DFT results

| compound | symmetry | system | theory | remark | E_vac − E_VBM [eV] | measured |
|---|---|---|---|---|---|---|
| O2 Pb1 Sn1 | P4/nmm, no. 129 | ultrathin sheet, N = 2 layers | PBE+D3(BJ) | - | 5.25 | - |
| Sc2GaN3 | P-3m1 | (10-10) surface, 8.2 Å film | PW91 | - | 4.02 | - |
| C1 Ge3 | P3m1, no. 156 | (11-20) facet, thickness t = 7.2 Å | r2SCAN meta-GGA | - | 4.54 | - |
| Li2BiNbO6 | R-3 | (11-20) surface, 10.3 Å film | HSE06@PBE | - | 8.37 | - |
| B2 KCl | Pm-3m, no. 221 | (110) facet, thickness t = 10.8 Å | PBE+D4 | - | 5.57 | KCl (Fm-3m): ionisation energy = 8.6 eV (slow-electron absorption) |
| In1 Sb1 Te3 | R3m, no. 160 | ultrathin sheet, 1L | DFT-LDA | doubtful | 5.26 | - |
| Si | - | (111) facet, H-terminated 9.4 Å slab | HSE06 hybrid DFT | - | 5.19 | - |
| δ-GaSe | P63mc | sheet, 1 layer | PBE0@PBE | - | 6.62 | GaSe (phase not stated): ionisation energy = 5.4 eV |
| In2 Se1 Te1 | R3m, no. 160 | ultrathin sheet, 1L | PBE+D4 | doubtful | 5.28 | - |
| Ca2 Ge1 | Pnma, no. 62 | (010) facet, thickness t = 9.6 Å | DFT-LDA | - | 2.36 | - |
| Bi3SbTe6 | - | sheet | DFT (PBE) | - | 5.23 | - |
| cadmoselite (CdSe) | - | (11-20) facet, thickness t = 10.8 Å | DFT (PBEsol) | - | 5.76 | CdSe (P63mc): ionisation energy = 6.62 eV (photoemission) |
| Br2 Ge1 La2 | R-3m, no. 166 | ultrathin sheet, N = 2 layers | PBE0@PBE | - | 5.14 | - |
| Cl1 Cs3 O1 | Pnma, no. 62 | (010) facet, thickness t = 4.5 Å | DFT (PBE) | - | 2.20 | - |
| Al1 In2 Sb3 | P3m1, no. 156 | (11-20) facet, thickness t = 4.5 Å | DFT (PBE) | - | 4.72 | - |
| As1 Nb2 P1 | Pc, no. 7 | (010) facet, thickness t = 19.1 Å | r2SCAN+D3(BJ)-ATM | - | 4.06 | - |